{"formula": "hexagonal BaSrO2", "sg": "P6_3/mmc, no. 194", "xc": "r2SCAN", "computed band gap E_g [eV]": 3.33}
{"formula": "CsInSe2", "sg": "Immm", "xc": "r²SCANh", "computed band gap E_g [eV]": 2.78, "measured": "CsInSe2 (phase not stated): band gap 2.81 eV"}
{"formula": "strontiohurlbutite (SrBe2(PO4)2)", "xc": "DD-RSH-CAM with spin-orbit coupling", "computed band gap E_g [eV]": 10.49}
{"formula": "Tl2SbF5", "sg": "Cm", "xc": "PBE0", "computed band gap E_g [eV]": 4.96}
{"formula": "HgPdS2", "sg": "C2/m", "xc": "HSE06", "computed band gap E_g [eV]": 1.72}
{"formula": "rhombohedral NaAg2F3", "sg": "R-3m, no. 166", "xc": "DD-RSH-CAM with spin-orbit coupling", "computed band gap E_g [eV]": 4.30}
{"formula": "cubic Hf4Os3Ir", "sg": "Im-3m, no. 229", "xc": "r2SCAN", "computed band gap E_g [eV]": 0.00}
{"formula": "cubic CsAgCl2", "sg": "Pa-3, no. 205", "xc": "r2SCAN", "computed band gap E_g [eV]": 3.96, "measured": "CsAgCl2 (Cmcm): optical gap 4.17 eV (powder, UV-vis spectrum)"}
{"formula": "cubic Cs2TlYF6", "sg": "Fm-3m, no. 225", "xc": "HSE06", "computed band gap E_g [eV]": 6.13}
{"formula": "rhombohedral InP3", "sg": "R-3m, no. 166", "xc": "HSE06", "computed band gap E_g [eV]": 0.00}
{"formula": "Ti5Mo2C3N4", "sg": "R-3m", "xc": "r2SCAN", "computed band gap E_g [eV]": 0.00}
{"formula": "cubic Ba2BiNbO6", "sg": "Fm-3m, no. 225", "xc": "HSE06", "computed band gap E_g [eV]": 3.24, "measured": "Ba2BiNbO6 (double perovskite, R-3): band gap 2.8 eV (film, 300 K, UV-vis-NIR absorption)"}